crystal; space group; case; theory; result; observed
3C-carborundum; -; uniaxial strain ε = +4.5% along [111]; DFT (PBEsol); "G_VRH 178.5 GPa; modulus of elasticity (Hill average) 407.4 GPa; strain energy per atom 32.38 meV/atom; uniaxial stress σ (positive in tension) 21.91 GPa; Poisson's ratio (Hill) 0.141"; "unstrained SiC (β, ZnS type, F-43m): shear modulus = 168 GPa; unstrained SiC (β, cubic, F-43m): Poisson's ratio = 0.16 (polycrystal, CVD material); unstrained SiC (β, zincblende, F-43m): Young's modulus = 390 GPa (approximate)"
ScGaN2; P3m1; +3% biaxial strain in the (0001) plane; DFT (PBEsol); bulk modulus 126 GPa; -
CsCl-type MgSc; -; -; DFT (PBEsol); resistivity ρ at 300 K 27 micro-ohm cm; -
GaBAs₂; P-4m2; (001) biaxial strain, ε = +1.2%; DFT (PBEsol); average volume per atom 18 Å³ per atom; -
B2 RuTi; -; -; DFT (PBEsol); "average DOS within approximately ±0.2 eV of the Fermi level 0.268 states/eV per atom; ⟨vF⟩ 6.644 10⁵ m/s; Drude plasma energy ħω_p averaged over directions 4.964 eV; ρ × λ (directional average) 14.55 10⁻¹⁶ Ω m²"; -
MoZr₂C; P6₃/mmc; -; r2SCAN meta-GGA; calculated bandgap energy 0.0 eV; -
AgMo; Pmma; -; vdW-DF; "average DOS within approximately ±0.2 eV of the Fermi level 0.930 states/eV per atom; ⟨vF⟩ 3.501 10⁵ m/s"; -
Na₂HI; P4/mmm; -; MS2; average volume per atom 27 Å³ per atom; -
Co₂P (dicobalt phosphide); Fm-3m; -; DFT (PBE); lowest Γ-point phonon frequency excluding acoustic modes (imaginary reported as negative) 295.7 cm⁻¹; -
ordered Ta₀.₅Nb₀.₅N; P-6m2; -; vdW-DF-C09; average volume per atom 11 Å³ per atom; -
wurtzite boron nitride; -; -; PW91; average volume per atom 6 Å³ per atom; BN (F-43m): volume = 5.91 Å³/atom (diffraction)
NiPdSi₄; P4/mmm; -; r2SCAN meta-GGA; average volume per atom 14 Å³ per atom; -